| formula | symmetry | case | method | result | experiment |
|---|---|---|---|---|---|
| hexagonal Gd2O3 | - | (0001) in-plane biaxial strain of +0.5% | DFT (PBEsol) | largest local spin magnetic moment μ_spin 6.778 Bohr magnetons; E_strained − E_unstrained 0.507 meV per atom; average in-plane stress (tensile positive) 1.336 GPa | - |
| γ-CuI | #216 | (111) in-plane biaxial strain of +1% | DFT (PBE) | effective mass of electrons 0.15 m_e | unstrained CuI (F-43m): electron mass 0.3 m_e (quoted handbook value) |
| intermetallic CoCuAl2 | #123 | - | DFT (PBE) | cell length a 2.896 Å; cell parameter along the c axis 5.984 Å; D_calc 5.836 g/cm^3; mean NN distance 2.509 Å | - |
| VCl3 | R-3 | - | DFT-LDA | density of electronic states g(E) within roughly 0.2 eV on either side of the Fermi level 0.966 states/eV per atom; electron spin polarization in an energy window around EF 100 %; largest local spin magnetic moment μ_spin 1.681 Bohr magnetons | - |
| ScAl3N4 (scandium aluminum nitride) | #8 | constrained to the GaAl3N4 lattice | HSE03 | computed direct band gap 5.249 eV | - |
| InI (indium iodide) | - | 2D form | PET-OMat-S (machine-learned potential) | average in-plane Young's modulus of the sheet 11.30 N/m | - |
| YCl | - | sheet, +1.2% biaxial strain in its plane | rSCAN | computed bandgap 0.0 eV | - |
| K4P3Br3 | #8 | - | HSE06@PBE | computed bandgap 2.6 eV | - |
| Li3Os3PdO8 (lithium osmium palladium oxide) | #166 | - | r2SCAN meta-GGA | electron spin polarization in an energy window around EF -87.05 %; largest local spin magnetic moment μ_spin 1.149 Bohr magnetons | - |
| GeSiO4 | I-4 | - | r2SCAN meta-GGA | volume per atom 15 Å3/atom | - |
| Y2ScAlN4 (yttrium scandium aluminum nitride) | #160 | R3m ordering, 30% unlike pairs | PET-OMat-S+D3(BJ) (machine-learned potential) | volume per atom 12 Å3/atom | - |
| Cd3F2Br2Cl2 | #69 | +1% uniaxial deformation along [001] | DFT (PBE) | maximum first-shell F–neighbour separation r_max 2.154 Å; mean strain normal to the load axis -0.262 % | - |